Simulation summary

Crystal & Symmetry & System & Theory & Result & measured \\
\hline
tetragonal TaSi$_2$ & I4/mmm & - & SevenNet-l3i5 (machine-learned potential) & volume 15 Å^3/atom & TaSi2 (P6422): volume = 14.47 Å³/atom (diffraction) \\
Sr2ZrTiO6 & I4/m & +3% biaxial strain in the (110) plane, other dimensions held & rigid-ion Morse (force field) & E$_{strained}$ − E$_{unstrained}$ 25.72 meV per atom; mean in-plane stress σ$_∥$ (positive = tensile) 9.552 GPa & - \\
orthorhombic CdCoF$_4$ & Cmmm & - & PET-OMat-S (machine-learned potential) & volume 14 Å^3/atom & - \\
SnSi4C5 & P3m1 & at 3 GPa & WC & computed min. direct gap 2.136 eV & - \\